Simulation summary

At the r²SCAN level, LiLuAg2P2 (space group P-3m1) (on the lattice of LiLaAg2P2) shows a calculated VBM–CBM gap of 0.16 eV. According to HLE17, yttrium indium oxide (YInO₃) (space group No. 62) has a calculated VBM–CBM gap of 3.69 eV. Measurements on YInO3 (P63cm) find a band gap of 3.8 eV (powder, diffuse reflectance edge).